Computed values

We ran r2SCAN+D4 on As3S6I [P-1, #2] and found that its volume is 28.2 Å³ per atom.

We ran r²SCAN on AgVCl6 [R-3, #148] and found that its volume is 22.8 Å³ per atom.

When CuF2 [Pna21, #33] is calculated with r2SCAN+rVV10, the volume is 11.1 Å³ per atom. Experiment gives CuF2 (P21/c) a volume of 11.45 Å³/atom (diffraction).

When Li2Mg2Hf4Os3 [I4/mmm, #139] (spin-paired calculation) is calculated with r²SCAN, the volume is 19.1 Å³ per atom.

When Rb4SnO3 [P-1] is calculated with GGA-PBE, the volume is 27.4 Å³ per atom.

We ran r2SCAN+U+rVV10 on Rb3Fe2Br2Cl7 [C2/m] and found that its volume is 26.8 Å³ per atom.

When RbScCl3 [P63/mmc, #194] is calculated with r2SCAN+D3, the volume is 26.4 Å³ per atom.

When PbF2 [P41212] is calculated with GGA-PBE, the volume is 20.3 Å³ per atom. Experiment gives PbF2 (Fm-3m) a volume of 17.38 Å³/atom (diffraction).

We ran r2SCAN+rVV10 on CsLa3O5 [R3m, #160] and found that its volume is 18.7 Å³ per atom.

We ran r²SCAN on TiCuGe [P63mc, #186] and found that its volume is 14.3 Å³ per atom.

We ran r2SCAN+D4 on SbXeF7 [P21/m, #11] and found that its volume is 19.7 Å³ per atom.

We ran r²SCAN on BaRu2O6 [P63/mcm] and found that its volume is 14.9 Å³ per atom.

We ran r²SCAN on Sr2LuSbO6 [I4/m, #87] and found that its volume is 13.7 Å³ per atom.

When GaTaO4 [P21] is calculated with HSEsol, the volume is 10.0 Å³ per atom.

When W3Os [Pm-3n] is calculated with r²SCAN, the volume is 15.6 Å³ per atom.

We ran r²SCAN on LaNi4Al [P-6m2] and found that its volume is 14.7 Å³ per atom.

When MgTi2Rh5Pd4 [Pmm2] is calculated with r²SCAN, the volume is 14.4 Å³ per atom.

We ran r2SCAN+D4 on TaNbTe4 [P-3m1, #164] and found that its volume is 27.7 Å³ per atom.

When La2I [P63/mmc] (no spin) is calculated with r2SCAN+rVV10, the volume is 37.1 Å³ per atom.

We ran GGA-PBE on TaNb2B2 [P4/mbm, #127] and found that its volume is 12.8 Å³ per atom.

We ran r2SCAN+U+rVV10 on WF3 [C2/m, #12] and found that its volume is 13.5 Å³ per atom.

We ran GGA-PBE on EuAuCl [Pnma, #62] and found that its volume is 26.2 Å³ per atom.

We ran r²SCAN on B2 TmIr and found that its volume is 18.9 Å³ per atom. In experiments on it, the volume is 18.85 Å³/atom (diffraction).

When TlCl2 [I41/a, #88] is calculated with r2SCAN+rVV10, the volume is 30.5 Å³ per atom.

When Sr4CoO5 [R-3m, #166] is calculated with r2SCAN+U, the volume is 17.6 Å³ per atom.

When Cs2TlSrBr5 [P21, #4] is calculated with r²SCAN, the volume is 38.8 Å³ per atom.

We ran r²SCAN on GdTl [P4/mmm, #123] and found that its volume is 27.4 Å³ per atom.

We ran r²SCAN on LiWN2 [R3m, #160] and found that its volume is 9.7 Å³ per atom.

We ran GGA-PBE on Ti3Co5B2 [P4/mbm] and found that its volume is 10.9 Å³ per atom. When it is measured, the volume is 10.95 Å³/atom (diffraction).

We ran r²SCAN on TlAg3O3 [C2/c, #15] and found that its volume is 15.5 Å³ per atom.

We ran r2SCAN+rVV10 on Tl2Se [I422] and found that its volume is 30.2 Å³ per atom.

When KAgO2 [Cmcm] is calculated with r²SCAN, the volume is 18.7 Å³ per atom.